[DFT (PBE)] Pb₃SrBa₂O₉ in Cmmm, orthorhombic (remark: doubtful: it includes the strain energy of another functional's geometry): formation energy per atom = -1.58 eV atom⁻¹
[DFT-LDA] MoSeTe in P6̄m2, hexagonal, ε_biax = -3% in the (0001) plane: lowest Γ-point phonon frequency excluding acoustic modes (imaginary reported as negative) = 29.47 cm⁻¹
[PBE+D3] ordered ZnS₀.₄Se₀.₄Te₀.₂ in R3m, rhombohedral (remark: doubtful: it includes the strain energy of another functional's geometry): formation energy per atom = -0.67 eV atom⁻¹
[GLLB-SC] Ga₃P₂N in Cc, monoclinic, under uniaxial strain of +3% in the [100] direction: harmonic average of the effective mass of holes over crystal directions = 0.310 m_0
[DFT (PBE)] wurtzite copper(I) iodide: unit-cell edge length a = 4.289 Å, cell length c = 7.060 Å, volumetric mass density = 5.623 g/cm^3, average nearest-neighbor distance = 2.632 Å; vs measured: a = 4.31 Å (β (wurtzite), high-temperature phase, stable 402-440 C, high-temperature X-ray diffraction); CuI (phase not stated): density 5.67 g/cm³ (cubic crystals)
[PET-OMat-S (machine-learned potential)] ZrHf₂C₃ in I4/mmm, tetragonal: lowest Γ-point phonon frequency excluding acoustic modes (imaginary reported as negative) = 124.7 cm⁻¹
[DFT-LDA] Ta2Si2CGe3 in Cmm2, at 4 GPa: average volume per atom = 14.9 Å³ per atom
[PBE+D3(BJ)] 2H-tin disulfide in P3̄m1, trigonal, [11̄00], [0001] shear strain component = +5.4%: lowest Γ-point phonon frequency excluding acoustic modes (imaginary reported as negative) = 197.8 cm⁻¹
[SevenNet-0 (machine-learned potential)] Ga3AlAs2Bi2 in Cm: formation energy per atom = -0.13 eV atom⁻¹
[DFT (PBEsol)] Pt₃CoGe₂Si₂ in P4mm, tetragonal, lattice parameters set to CoNi₃Ge₂Si₂ values: DOS within ~0.2 eV of E_F = 0.168 states/eV per atom
[r2SCAN meta-GGA] SiC in P63/mmc: average volume per atom = 8.3 Å³ per atom; vs measured: SiC (R3m): volume 10.35 Å³/atom (diffraction)
[PBE+D3(BJ)] Pt₃TiSSe₇ in Pm, monoclinic, under uniaxial strain of +2.4% in the [010] direction: DOS within ~0.4 eV of E_F = 0.272 states/eV per atom, E_strained − E_unstrained = 4.149 meV/atom, uniaxial stress (tension positive) = 2.816 GPa
[DFT (PBEsol)] PtCuIrRu in P4mm, tetragonal (remark: without LO-TO splitting): ω_max(Γ) = 256 cm⁻¹
[DFT-LDA] Al3B5As8 in Cm, -1% biaxial strain in the (010) plane: average volume per atom = 16.7 Å³ per atom
[DFT (PBEsol)] WZrC₂ in P6̄m2, hexagonal, ε_biax = -2% in the (0001) plane (remark: without LO-TO splitting): ω_max(Γ) = 718 cm⁻¹
[PET-OMAD-S (machine-learned potential)] RhCo3Ni4Al8 in P4/mmm: average volume per atom = 11.7 Å³ per atom
[DFT (PBEsol)] HfO2 in Pbca: θ_D^el = 413.5 K; vs measured: HfO2 (P21/c): Debye temperature 484 K (polycrystal, from elastic constants, from sonic-resonance elastic moduli)
[DFT (PBEsol)] In₂LuGe in P4/mmm, tetragonal: lowest Γ-point phonon frequency excluding acoustic modes (imaginary reported as negative) = 51.41 cm⁻¹
[DFT (PBE)] CrTi₄N₅ in R3̄m, rhombohedral, at p = 3 GPa: relative change in volume ΔV/V_0 = -1.085 %
[PBE+rVV10L] PbGeTi₂O₆ in I4mm, tetragonal, -3% (001) biaxial strain, out-of-plane dimension fixed (remark: doubtful): m_e* = 1.21 m_0
[DFT (PBEsol)] magnesium oxide, ε_biax = +0.8% in the (001) plane: static dielectric constant = 10.4; vs measured: unstrained MgO (cubic, Fm-3m): static permittivity 9.65 (298 K)
[PBE+U] In₂Gd₂Ca₃Sb₆ in Pbam, orthorhombic: total magnetic moment per atom = 0.00 Bohr magnetons per atom
[r2SCAN meta-GGA] GeC3O8 in C2, +1% uniaxial strain along [100]: unit-cell edge length a = 5.980 Å, cell parameter along the b axis = 5.893 Å, cell length c = 6.065 Å, volumetric mass density = 3.678 g/cm^3, average nearest-neighbor distance = 1.404 Å, shortest C nearest-neighbour distance = 1.362 Å
[PBE+D3(BJ)] InSbTe₃ in R3m, rhombohedral, under uniaxial strain of +2% in the [112̄0] direction: average volume per atom = 31.0 Å³ per atom